compound & space group & functional & spin magnetic moment of Fe [μ_B] & spin magnetic moment of Ni [μ_B] & experimental value \\
\hline
L12 FeNi3 & Pm-3m & AM05 & 2.83 & 0.67 & ordered moment = 2.75 μB (for Fe, neutron diffraction), ordered moment = 0.65 μB (for Ni, neutron diffraction) \\